formula  space group  system  theory  remark  result  lab value
ordered TlGaS1.5Te0.5  #156  at 1.5 GPa  r2SCAN+D3(BJ)  -  lattice parameter along the a axis 3.862 angstrom; c 15.89 angstrom; theoretical density 6.249 g/cm3; mean nearest-neighbour distance 2.536 angstrom; shortest bond length from Ga to its first coordination sphere 2.414 angstrom; longest Ga–X distance (X = first-shell neighbor) 2.604 angstrom  -
CaMgTe2  R-3m  -1.2% biaxial strain in the (0001) plane  r²SCAN  -  lattice parameter along the a axis 4.304 angstrom; c 21.61 angstrom; theoretical density 4.594 g/cm3; mean nearest-neighbour distance 3.028 angstrom; shortest bond length from Te to its first coordination sphere 2.985 angstrom; longest Te–X distance (X = first-shell neighbor) 3.157 angstrom  -
Li2ThGeSe4  P2/m  -  HSE06  -  lattice parameter along the a axis 6.789 angstrom; lattice parameter b 4.142 angstrom; c 7.081 angstrom; theoretical density 5.613 g/cm3; mean nearest-neighbour distance 2.825 angstrom; lattice angle β of the conventional cell 109.5 deg  -
Rb2PdF5  P4/mmm  at 5 GPa  r²SCAN  -  lattice parameter along the a axis 5.632 angstrom; c 4.157 angstrom; theoretical density 4.688 g/cm3; mean nearest-neighbour distance 2.182 angstrom; shortest bond length from Rb to its first coordination sphere 2.816 angstrom; longest Rb–X distance (X = first-shell neighbor) 2.879 angstrom  -
Ti2WIn  #123  -  r²SCAN  -  lattice parameter along the a axis 3.292 angstrom; c 6.420 angstrom; theoretical density 9.411 g/cm3; mean nearest-neighbour distance 2.780 angstrom; shortest bond length from In to its first coordination sphere 2.935 angstrom; longest In–X distance (X = first-shell neighbor) 3.292 angstrom  -
Zr2PtPdGa2  #187  -  PBEsol  -  lattice parameter along the a axis 4.461 angstrom; c 5.808 angstrom; theoretical density 10.34 g/cm3; mean nearest-neighbour distance 2.681 angstrom  -
LuScTe2BrCl  #25  -  HSE06+D3  -  lattice parameter along the a axis 4.010 angstrom; lattice parameter b 5.904 angstrom; c 8.095 angstrom; theoretical density 5.116 g/cm3; mean nearest-neighbour distance 2.745 angstrom; shortest bond length from Lu to its first coordination sphere 2.753 angstrom  -
ordered Sn0.5Ge0.5  #8  -  PBEsol  -  lattice parameter along the a axis 16.04 angstrom; lattice parameter b 4.317 angstrom; c 7.454 angstrom; theoretical density 5.555 g/cm3; mean nearest-neighbour distance 2.609 angstrom; lattice angle β of the conventional cell 117.6 deg  -
A15 Cr3Pt  Pm-3n  at 3 GPa  r²SCAN  -  lattice parameter along the a axis 4.621 angstrom; theoretical density 11.82 g/cm3; mean nearest-neighbour distance 2.379 angstrom; shortest bond length from Cr to its first coordination sphere 2.310 angstrom; longest Cr–X distance (X = first-shell neighbor) 2.830 angstrom; volume change -1.045 %  Cr3Pt (A15, Pm-3n) at ambient pressure: a = 4.706 Å
D022 VPt3  #139  -  r²SCAN  -  lattice parameter along the a axis 3.861 angstrom; c 7.904 angstrom; theoretical density 17.93 g/cm3; mean nearest-neighbour distance 2.730 angstrom  a = 3.839, c = 7.796 Å (diffraction)
Cd3SSe2  #156  -  r²SCAN  -  lattice parameter along the a axis 4.280 angstrom; c 20.93 angstrom; theoretical density 5.273 g/cm3; mean nearest-neighbour distance 2.605 angstrom  -
ordered NiTe0.25S0.75  #6  -0.75% uniaxial strain along [100]  r2SCAN+rVV10  -  lattice parameter along the a axis 6.213 angstrom; lattice parameter b 3.639 angstrom; c 6.378 angstrom; theoretical density 5.597 g/cm3; mean nearest-neighbour distance 2.199 angstrom; shortest bond length from Te to its first coordination sphere 2.442 angstrom  -
AuSbS2  #8  -  r2SCAN+D3(BJ)  doubtful  lattice parameter along the a axis 12.23 angstrom  -
SO2  #41  -  HSE06+D3  -  lattice parameter along the a axis 6.099 angstrom; theoretical density 1.867 g/cm3; mean nearest-neighbour distance 1.423 angstrom; shortest bond length from S to its first coordination sphere 1.423 angstrom; longest S–X distance (X = first-shell neighbor) 1.423 angstrom  a = 6.07, b = 5.94, c = 6.14 Å (143 K, diffraction, on the paper's own axes); SO2 (phase not stated): density 1.928 g/cm³ (82 K)
RbTlPdF3Br  #6  -2% biaxial strain in the (001) plane  r²SCAN  -  lattice parameter along the a axis 6.274 angstrom; lattice parameter b 3.777 angstrom; c 6.639 angstrom; theoretical density 5.799 g/cm3; mean nearest-neighbour distance 2.272 angstrom; shortest bond length from Rb to its first coordination sphere 2.800 angstrom  -
MgZrTeO6  #149  +1% biaxial strain in the (11-20) plane  HSE06  -  lattice parameter along the a axis 5.288 angstrom; c 4.578 angstrom; theoretical density 5.123 g/cm3; mean nearest-neighbour distance 1.973 angstrom; shortest bond length from Mg to its first coordination sphere 2.198 angstrom; longest Mg–X distance (X = first-shell neighbor) 2.264 angstrom  -
InGa3Te2Se2  R3m  +1% biaxial strain in the (0001) plane  r2SCAN+D3(BJ)  -  lattice parameter along the a axis 4.014 angstrom; c 49.74 angstrom; theoretical density 5.290 g/cm3; mean nearest-neighbour distance 2.565 angstrom; shortest bond length from Se to its first coordination sphere 2.538 angstrom; longest Se–X distance (X = first-shell neighbor) 2.542 angstrom  -
CaRu2P2  #69  -  r²SCAN  -  lattice parameter along the a axis 5.720 angstrom; lattice parameter b 5.721 angstrom; c 9.867 angstrom; theoretical density 6.256 g/cm3; mean nearest-neighbour distance 2.487 angstrom; average distance d_avg from Ca to the 16 nearest atoms 3.172 angstrom  -
ordered Cd0.25Zn0.75Se  #160  -2.4% biaxial strain in the (11-20) plane  HSE06  -  lattice parameter along the a axis 4.049 angstrom; c 39.49 angstrom; theoretical density 5.430 g/cm3; mean nearest-neighbour distance 2.456 angstrom; shortest bond length from Cd to its first coordination sphere 2.580 angstrom; longest Cd–X distance (X = first-shell neighbor) 2.610 angstrom  -
Ir4Cu3  R3  -  r²SCAN  -  lattice parameter along the a axis 6.999 angstrom; c 6.548 angstrom; theoretical density 17.20 g/cm3; mean nearest-neighbour distance 2.616 angstrom; shortest bond length from Ir to its first coordination sphere 2.629 angstrom; longest Ir–X distance (X = first-shell neighbor) 2.676 angstrom  -
ZrMoSn2S8  #12  -  r²SCAN  -  lattice parameter along the a axis 12.62 angstrom; lattice parameter b 7.417 angstrom; c 7.135 angstrom; theoretical density 4.043 g/cm3; mean nearest-neighbour distance 2.491 angstrom; lattice angle β of the conventional cell 123.1 deg  -
2H-WS2  #194  at 3 GPa  r2SCAN+D3(BJ)  -  lattice parameter along the a axis 3.146 angstrom; c 11.97 angstrom; theoretical density 8.030 g/cm3; mean nearest-neighbour distance 2.396 angstrom; shortest bond length from S to its first coordination sphere 2.396 angstrom; longest S–X distance (X = first-shell neighbor) 2.396 angstrom  WS2 (C7, P63/mmc) at ambient pressure: a = 3.16, c = 12.3 Å; WS2 (tungstenite, hexagonal, P63/mmc) at ambient pressure: density 7.5 g/cm³ (283 K)
SrMg2Bi2  #69  -  HSE06  -  lattice parameter along the a axis 6.445 angstrom; lattice parameter b 6.448 angstrom; c 14.92 angstrom; theoretical density 5.936 g/cm3; mean nearest-neighbour distance 3.105 angstrom; average distance d_avg from Bi to the 4 nearest atoms 2.952 angstrom  -
SrCaAg2Cu2Si4  C222  -  r²SCAN  -  lattice parameter along the a axis 5.990 angstrom; lattice parameter b 10.21 angstrom; c 5.951 angstrom; theoretical density 5.320 g/cm3; mean nearest-neighbour distance 2.584 angstrom  -
BeCd2O3  #44  -  HSE06  -  lattice parameter along the a axis 3.169 angstrom; lattice parameter b 9.842 angstrom; c 4.759 angstrom; theoretical density 6.306 g/cm3; mean nearest-neighbour distance 1.837 angstrom; shortest bond length from O to its first coordination sphere 1.615 angstrom  -
ScTiNi2  P4/mmm  -  r²SCAN  -  lattice parameter along the a axis 3.030 angstrom; c 6.348 angstrom; theoretical density 5.989 g/cm3; mean nearest-neighbour distance 2.602 angstrom  -
BaAg2GeSSe3  P1  +1% uniaxial strain along [100]  HSE06  -  lattice parameter along the a axis 6.561 angstrom; lattice parameter b 6.533 angstrom; c 6.559 angstrom; theoretical density 5.412 g/cm3; mean nearest-neighbour distance 2.500 angstrom; shortest bond length from S to its first coordination sphere 2.225 angstrom  -
TiIrGe  F-43m  -  r²SCAN  -  lattice parameter along the a axis 5.922 angstrom; theoretical density 10.00 g/cm3; mean nearest-neighbour distance 2.564 angstrom  -
YAlO3  #74  -2% uniaxial strain along [100]  r²SCAN  -  lattice parameter along the a axis 5.099 angstrom; lattice parameter b 7.458 angstrom; c 5.259 angstrom; theoretical density 5.443 g/cm3; mean nearest-neighbour distance 1.950 angstrom; shortest bond length from Y to its first coordination sphere 2.233 angstrom  unstrained YAlO3 (perovskite, Pnma): density 5.35 g/cm³ (from unit-cell volume)
Sr2GeO4  I4/mmm  -1% biaxial strain in the (001) plane  r²SCAN  -  lattice parameter along the a axis 3.797 angstrom; c 12.43 angstrom; theoretical density 5.778 g/cm3; mean nearest-neighbour distance 2.075 angstrom; shortest bond length from Ge to its first coordination sphere 1.898 angstrom; longest Ge–X distance (X = first-shell neighbor) 1.910 angstrom  -
MgHgSi2P4  I-4  -  r²SCAN  -  lattice parameter along the a axis 5.674 angstrom; c 10.43 angstrom; theoretical density 4.005 g/cm3; mean nearest-neighbour distance 2.328 angstrom  -
Nb2V3Al  #166  -2.4% biaxial strain in the (11-20) plane  r²SCAN  -  lattice parameter along the a axis 4.851 angstrom; c 12.82 angstrom; theoretical density 6.808 g/cm3; mean nearest-neighbour distance 2.579 angstrom; shortest bond length from Nb to its first coordination sphere 2.828 angstrom; longest Nb–X distance (X = first-shell neighbor) 3.223 angstrom  -